First-principles data

| Compound | Space group | System | Theory | Remark | Result | experimental value |
|---|---|---|---|---|---|---|
| Sc<sub>4</sub>RuCo | I422, no. 97 | (100) slab, 6.3 Å film | MACE-MPA-0 (machine-learned potential) | - | surface energy σ 0.99 J/m^2 | - |
| gadolinium chromite | Pnma, no. 62 | - | DD-r2SCANH | not the ground state | calculated maximum bandgap in the neighbourhood of the Fermi energy 3.997 eV; calculated energy separation between the highest filled and lowest empty states 3.997 eV; largest atomic spin magnetic moment 6.944 μB | optical gap 3.21 eV (from a Tauc plot for a direct gap, at an unstated temperature, by diffuse reflectance, on a powder) |
| CsYSnCl<sub>6</sub> | P312, no. 149 | (11-20) slab, 14.3 Å film | PBEsol | - | E<sub>vac</sub> − E<sub>VBM</sub> 6.33 eV | - |
| double perovskite strontium nickel tungstate | I4/m, no. 87 | - | PBEsol | - | largest atomic spin magnetic moment 1.566 μB | ordered moment 1.9 μB (tetragonal B-site ordered double perovskite, for Ni, 1.5 K, neutron powder diffraction) |
| Ru<sub>4</sub>Ir<sub>4</sub>Co | I4/mmm, no. 139 | - | HSE06 | - | average DOS within approximately ±0.2 eV of the Fermi level 0.720 states/eV per atom | - |
| Ag3In | Pmmn | (100) surface, 4.7 Å film | r2SCAN | - | average DOS within approximately ±0.2 eV of the Fermi level 0.425 states/eV per atom | - |
| CsTlO<sub>2</sub> | C2/m, no. 12 | - | r2SCAN | - | compression modulus 80 GPa | - |
| PdAu9Ag2 | P4/mmm | neutral Au vacancy (site 3 of 4), 24-atom cell, from the pure elements | HSE06 | doubtful: it includes the strain energy of another functional's geometry | E<sub>form</sub> 0.62 eV | - |
| 1T-hafnium disulphide | P-3m1, no. 164 | S-site Si, 1 in 18 | LDA | doubtful | net spin magnetization integrated over the cell 0.500 μB; largest atomic spin magnetic moment 0.242 μB | - |
| La<sub>2</sub>MnReIn<sub>10</sub> | I4/mmm, no. 139 | - | rMS-RPBEl | - | magnetization M 0.23 Bohr magnetons per atom | - |
| SrTiNiAs<sub>2</sub> | I-4m2, no. 119 | - | MACE-MPA-0 (machine-learned potential) | - | atomic volume 20.6 Å³/atom | - |
| Nb<sub>8</sub>Fe<sub>2</sub>PdSb<sub>4</sub> | C2, no. 5 | - | PBEsol | - | average DOS within approximately ±0.4 eV of the Fermi level 0.804 states/eV per atom | - |
| CdScTa | Fmm2 | - | PBEsol | - | length of lattice vector a 4.104 Å; length of lattice vector b 4.111 Å; c-axis lattice parameter 13.89 Å; density ρ 9.584 g cm⁻³; mean nearest-neighbour (NN) spacing 2.905 Å; mean nearest-neighbour (NN) distance of cadmium for a coordination number of 12 3.066 Å | - |
| Sn<sub>4</sub>P<sub>5</sub>N<sub>3</sub> | R3, no. 146 | - | HSE06 | - | average DOS within approximately ±0.4 eV of the Fermi level 0.107 states/eV per atom | - |
| Ni<sub>3</sub>Te<sub>2</sub>Se<sub>4</sub> | C2/m, no. 12 | (010) slab, 7.3 Å film | PBEsol | - | E<sub>vac</sub> − E<sub>F</sub> 4.99 eV | - |
| GeSi<sub>7</sub>C<sub>7</sub>Sn | R3m, no. 160 | C-site As (site 4 of 7), 3.57% As | r2SCAN | - | length of lattice vector a 3.227 Å; c-axis lattice parameter 65.34 Å; ⟨d<sub>NN</sub>⟩ (dopant site, 4-fold coordination) 2.243 Å; lattice volume change on a per-atom basis 2.370 % | - |
| CaMgYZn | P4mm, no. 99 | - | PET-OMAD-S (machine-learned potential) | - | formation energy from the elements -0.20 eV per atom | - |
| CuIrS<sub>2</sub> | R-3m, no. 166 | (11-20) slab, 10.7 Å film | r2SCAN+SOC | - | E<sub>vac</sub> − E<sub>VBM</sub> 5.29 eV | - |
| Fe<sub>4</sub>Co<sub>3</sub>Pd | I4/mmm, no. 139 | Co-site Ni (next to 4 Co and 8 Fe), 1 in 12 | r2SCAN | doubtful: it relaxed to a cell whose proportions differ from the given one's by over 8% | average DOS within approximately ±0.4 eV of the Fermi level 0.644 states/eV per atom; spin polarization near the Fermi level -59.11 %; net spin magnetization integrated over the cell 71.22 μB; largest atomic spin magnetic moment 3.180 μB | - |
| Ir<sub>2</sub>Co | I4/mmm, no. 139 | (101) slab, 10.3 Å film | r2SCAN | - | average DOS within approximately ±0.2 eV of the Fermi level 1.197 states/eV per atom; spin polarization near the Fermi level -3.75 %; largest atomic spin magnetic moment 2.033 μB | - |
| AlP<sub>3</sub> | - | (10-11)-oriented film, about 10 Å thick, with In for the outermost Al | HISS | - | calculated band gap 0.88 eV | - |
| NaCdAs | Pnma | (010) surface, 8.9 Å film | HISS | - | calculated minimum direct energy gap 0.909 eV | - |
| B<sub>6</sub>C | R-3m, no. 166 | B-site Zn (next to 1 C), 1 in 48 | r2SCAN+SOC | - | energy of substitution 3.79 eV | - |
| TaRhZn2 | P4mm | neutral Ta vacancy, 32-atom cell, from the pure elements | r2SCAN | - | E<sub>form</sub> 2.11 eV | - |
| Y<sub>2</sub>Fe<sub>2</sub>In | P2/m, no. 10 | - | r2SCAN | - | length of lattice vector a 3.693 Å; length of lattice vector b 4.157 Å; c-axis lattice parameter 6.984 Å; density ρ 6.483 g cm⁻³; mean nearest-neighbour (NN) spacing 2.570 Å; mean nearest-neighbour (NN) distance of indium for a coordination number of 2 2.879 Å | - |
| Ni<sub>6</sub>In<sub>2</sub>C | Fm-3m, no. 225 | (111) slab, 13.0 Å film | HISS | - | calculated band gap 0.00 eV | - |
| Ca<sub>5</sub>NbN<sub>4</sub>F<sub>2</sub> | Amm2, no. 38 | - | PBEsol | - | average DOS within approximately ±0.4 eV of the Fermi level 0.204 states/eV per atom | - |
| Y4SeS2 | R-3m | (10-11) surface, 10.0 Å film | HSE06 | - | average DOS within approximately ±0.2 eV of the Fermi level 0.521 states/eV per atom | - |
| CaPb2Br6 | - | sheet | HSE06 | - | length of lattice vector a 4.403 Å; length of lattice vector b 23.05 Å; thickness t measured between outermost atomic centres 3.290 Å | - |
| HfPt2S3Se3 | - | Te substituting for S (site 2 of 3) in a sheet, 1 in 9 | TM | - | conduction band minimum below the vacuum level 4.53 eV | - |
| Ti<sub>3</sub>Pd<sub>7</sub> | C2/m, no. 12 | (100) slab, 20.6 Å film | r2SCAN | - | calculated band gap 0.00 eV | - |
| SrAl<sub>2</sub>Ge<sub>2</sub>O<sub>8</sub> | P-3, no. 147 | (10-11) slab, 11.9 Å film | vdW-DF3-opt1 | - | conduction band minimum below the vacuum level 4.11 eV | - |